DFT results

According to r2SCAN+rVV10, the (0 1 0) BeCdAs4 surface in Pc has a surface energy of 0.9 J/m².
According to HSE06, on the structure from r2SCAN+rVV10, of the electrons alone, at long wavelengths, beta-selenious anhydride has a birefringence in HSE06 of 0.297 and a refractive index in HSE06 of 1.945. In the lab, SeO2 (P42/mbc) shows a size of the birefringence of 0.03 (at 589 nm) and a refractive index of 1.76 (at 589 nm).
At the DFT-r2SCAN level, Sc2TlC in P6_3/mmc shows a bulk modulus of 89 GPa.
At the DFT-r2SCAN level, Ba3InP3 in Cmce shows a net moment of 0.0 μB per atom.
According to phonons at Γ and the response to a field (r2SCAN), chalcopyrite MgSnSb2 (temperature: 900, bands: hse06, carriers: electrons, doping: 19) has a static permittivity, as AMSET was given it of 13.8 and a polar phonon's effective energy of 24 meV.
According to DFT-r2SCAN, NbIr2B2 in Cc has an energy of formation of -0.5 eV per atom.
According to DFT (LDA), Co2AlGe2 in P3m1 has a net moment of 0.0 μB per atom.
At the r2SCAN+rVV10 level, ZnIn3AsSe4 in P1 shows a computed least direct gap of 1.25 eV.
According to a fit to the RPA's screening (on r2SCAN's bands), SrPbHf2O6 in Pmn2_1 has an inverse range of the screening of 1.40 Å⁻¹.
According to PBEsol, from the Fermi surface, Nd2BiO2 in I4/mmm has a mean plasma frequency of 4.29 eV.
According to isotropic Eliashberg theory in r2SCAN, Zr2TaNb6Pb in P4/mmm has a superconducting temperature by isotropic Eliashberg theory of 10.5 K.
At the DFT-HSE06 level, CuB3SeS3 in C2/m shows a computed band gap of 2.3 eV.
According to DFT-r2SCAN, the (2 2 1) B2 HfPt surface in Pm-3m (remark: perhaps lowered by a distortion) has a surface energy of 1.6 J/m².
According to DFT-r2SCAN, SrNi9 in P-1 has a lowest optical vibration of 16 cm⁻¹, a highest vibration at Γ, without the longitudinal shift of 302 cm⁻¹ and a frequency of Sr in step with its own copies of 70 cm⁻¹.
At the DFT-HSE06 level, MnF2 (manganous fluoride) in Pa-3 shows a highest vibration at Γ, without the longitudinal shift, in HSE06 of 409 cm⁻¹, a strength of the strongest infrared line in HSE06 of 295 km/mol per formula unit, a strength per volume of all the infrared lines in HSE06 of 21.32 km/mol per Å³, a share of the strongest infrared line in the strength of all, in HSE06 of 38 % and a frequency of the strongest infrared line in HSE06 of 264 cm⁻¹. In experiments on MnF2 (rutile, antiferromagnetic, P42/mnm), the highest zone-centre phonon is 480.5 cm⁻¹ (5 K, Raman scattering).
At the r2SCAN+rVV10 level, CaSO4 (anhydrous calcium sulfate) in Pnma shows a net moment of 0.0 μB per atom.